With HSE06+D3, we obtain for orthorhombic GaNdO₃ (remark: without LO-TO splitting) a highest zone-center phonon of 730 cm-1.
With vdW-DF-cx, we obtain for delafossite FeCuO₂ (remark: without LO-TO splitting) a highest zone-center phonon of 680 cm-1. In the lab, it shows a highest zone-centre phonon of 692.3 cm⁻¹ (rhombohedral delafossite, single crystal, Raman spectroscopy).
Calculations on zinc-blende AlP with PET-OMat, harmonic, on a structure that the potential relaxed and DFT didn't (remark: without LO-TO splitting) yield a highest zone-center phonon of 427 cm-1. Measurements on it find a zone-centre TO phonon of 54.5 meV (zincblende).
Calculations on pretulite (ScPO₄) with BEEF-vdW (remark: without LO-TO splitting) yield a highest zone-center phonon of 1029 cm-1.
With r2SCAN+D4, we obtain for rock-salt AgBr (remark: without LO-TO splitting) a highest zone-center phonon of 88 cm-1. In experiments on AgBr (Fm-3m), the highest zone-centre phonon is 79 cm⁻¹ (290 K, far-infrared reflection).
With BLYP, we obtain for TaKO₃ (Pm3̄m, no. 221) (remark: without LO-TO splitting) a highest zone-center phonon of 493 cm-1. As measured, it has a highest zone-centre phonon of 543 cm⁻¹ (powder, 300 K, infrared reflectivity).
With rev-vdW-DF2, we obtain for cubic perovskite CoRbF₃ (remark: without LO-TO splitting) a highest zone-center phonon of 365 cm-1. Measurements on it find a highest zone-centre phonon of 372.6 cm⁻¹ (infrared reflectivity fit).
With PET-MAD, harmonic, on a structure that the potential relaxed and DFT didn't, we obtain for rock-salt KCl (Fm-3m) (remark: without LO-TO splitting) a highest zone-center phonon of 147 cm-1. When KCl (Fm-3m) is measured, the highest zone-centre phonon is 145.4 cm⁻¹.
Calculations on molybdite (MoO₃) with PET-OMat, harmonic, on a structure that the potential relaxed and DFT didn't (remark: without LO-TO splitting) yield a highest zone-center phonon of 989 cm-1. When it is measured, the highest zone-centre phonon is 1004 cm⁻¹ (298 K, b_u Mo-O1 stretch, infrared spectroscopy).
Calculations on cubic BaF₂ with BLYP (remark: without LO-TO splitting) yield a highest zone-center phonon of 226 cm-1. As measured, it has a highest zone-centre phonon of 240.9 cm⁻¹ (fluorite, single crystal, 300 K, Raman spectroscopy).
Calculations on pyrophanite (TiMnO₃) with AM05 (remark: without LO-TO splitting) yield a highest zone-center phonon of 630 cm-1. When TiMnO3 (R-3) is measured, the highest zone-centre phonon is 684 cm⁻¹ (ilmenite, ceramic, 300 K, Raman spectroscopy).
Calculations on rock-salt EuS (Fm-3m) with DFT-PBE (remark: without LO-TO splitting) yield a highest zone-center phonon of 196 cm-1. Experimentally, it has a zone-centre TO phonon of 186.5 cm⁻¹ (cubic, 2 K, IR measurement).
With PET-OMAD, harmonic, on a structure that the potential relaxed and DFT didn't, we obtain for AlNb₂C MAX phase (P6₃/mmc, no. 194) (remark: without LO-TO splitting) a highest zone-center phonon of 648 cm-1.
With PET-OMAD, harmonic, on a structure that the potential relaxed and DFT didn't, we obtain for Ta2AlC MAX phase (P63/mmc) (remark: without LO-TO splitting) a highest zone-center phonon of 688 cm-1.
Calculations on monoclinic perovskite MnBiO₃ (C2/c, no. 15) with vdW-DF-cx (remark: without LO-TO splitting) yield a highest zone-center phonon of 528 cm-1. In experiments on MnBiO3 (C2/c), the highest zone-centre phonon is 637.4 cm⁻¹ (300 K, Raman scattering).
Calculations on 3C-AlN with PET-MAD, harmonic, on a structure that the potential relaxed and DFT didn't (remark: without LO-TO splitting) yield a highest zone-center phonon of 661 cm-1. Experimentally, AlN (F-43m) has a highest zone-centre phonon of 646 cm⁻¹ (film, infrared spectroscopic ellipsometry).
With PET-OMat, harmonic, on a structure that the potential relaxed and DFT didn't, we obtain for rock-salt CaS (Fm3̄m, no. 225) (remark: without LO-TO splitting) a highest zone-center phonon of 217 cm-1. When it is measured, the highest zone-centre phonon is 229 cm⁻¹ (single crystal, infrared reflection).
With r2SCAN, harmonic, we obtain for β-Mg₂Si (remark: without LO-TO splitting) a highest zone-center phonon of 285 cm-1. In experiments on Mg2Si (Fm-3m), the highest zone-centre phonon is 266.9 cm⁻¹ (300 K, infrared-active TO mode).
With BLYP, we obtain for perovskite TiYO₃ (Pnma, no. 62) (remark: without LO-TO splitting) a highest zone-center phonon of 498 cm-1. Experimentally, it has a highest zone-centre phonon of 650 cm⁻¹ (single crystal, 80 K, polarized Raman scattering).
Calculations on Ti2AlC MAX phase (P63/mmc) with LAK (remark: without LO-TO splitting) yield a highest zone-center phonon of 653 cm-1.
Calculations on orthorhombic Ta₃N₅ with HSEsol (remark: without LO-TO splitting) yield a highest zone-center phonon of 924 cm-1. As measured, Ta3N5 (orthorhombic Ta3N5, Cmcm) has a highest zone-centre phonon of 910 cm⁻¹ (film, 300 K, Raman spectroscopy).
With BEEF-vdW, we obtain for rock-salt CaSe (Fm-3m) (remark: without LO-TO splitting) a highest zone-center phonon of 160 cm-1. Experiment gives CaSe (Fm-3m) a highest zone-centre phonon of 168 cm⁻¹ (single crystal, infrared reflection).
With DFT-PBEsol, we obtain for B1 KI (remark: without LO-TO splitting) a highest zone-center phonon of 99 cm-1. Experimentally, KI (Fm-3m) has a highest zone-centre phonon of 101 cm⁻¹ (film, far-infrared transmission).
Calculations on pyrochlore Hf₂La₂O₇ with HSEsol (remark: without LO-TO splitting) yield a highest zone-center phonon of 775 cm-1. Experimentally, it has a highest zone-centre phonon of 755 cm⁻¹ (pyrochlore, powder, highest Raman-active mode, F2g, Raman spectroscopy).